Simulation summary

With DFT-PBE, we obtain for Pb<sub>2</sub>LaTaO<sub>6</sub> (space group C2/m, no. 12) (in the Ba<sub>2</sub>LaTaO<sub>6</sub> lattice) a hole effective mass m<sub>h</sub>* harmonically averaged over directions of 0.885 m0. Calculations on ScInAlN3 (space group P3m1) (on the lattice of ScGaAlN3) with PBE0 yield a theoretical band-gap energy of 3.71 eV. Calculations on IrPt<sub>2</sub>NiSi<sub>4</sub> (space group Pm, no. 6) (under biaxial strain of -4.5% in the (001) plane, other dimensions fixed) with DFT-PBEsol yield a mean nearest-neighbor separation of 2.322 Å, a min. Ni–1NN distance of 2.297 Å and a longest Ni–X distance (X = first-shell neighbor) of 2.798 Å. Calculations on BaCaNb<sub>2</sub>O<sub>6</sub> (space group P4/mmm, no. 123) (-1.5% (001) biaxial strain) with DFT-PBEsol yield a lattice strain perpendicular to the (001) planes of 0.977 %. Calculations on KScHf2O6 (space group Amm2) (at 8 GPa) with DFT-PBEsol yield a hole effective mass m<sub>h</sub>* harmonically averaged over directions of 1.711 m0. With rev-vdW-DF2, we obtain for TiNbN<sub>2</sub> (space group Pmm2, no. 25) a DOS within ~0.2 eV of E<sub>F</sub> of 0.610 states/eV per atom and a Fermi velocity averaged over the Fermi surface of 2.843 10⁵ m/s. Calculations on MgLaTl (space group P-62m, no. 189) (-0.8% [11-20] uniaxial strain) with DFT-PBEsol yield an average volume per atom of 27.5 Å³/atom. As measured, unstrained MgLaTl (P-62m) has a volume of 28.07 Å³/atom (diffraction). Calculations on Sc<sub>3</sub>In<sub>2</sub>N<sub>5</sub> (space group R-3m, no. 166) (+0.8% (0001) biaxial strain) with DFT-PBEsol yield an a-axis length of 3.247 Å, a length of lattice vector c of 39.02 Å, a ρ<sub>calc</sub> of 6.075 g/cm3, a mean nearest-neighbor separation of 2.271 Å, a min. In–1NN distance of 2.314 Å and a longest In–X distance (X = first-shell neighbor) of 2.317 Å.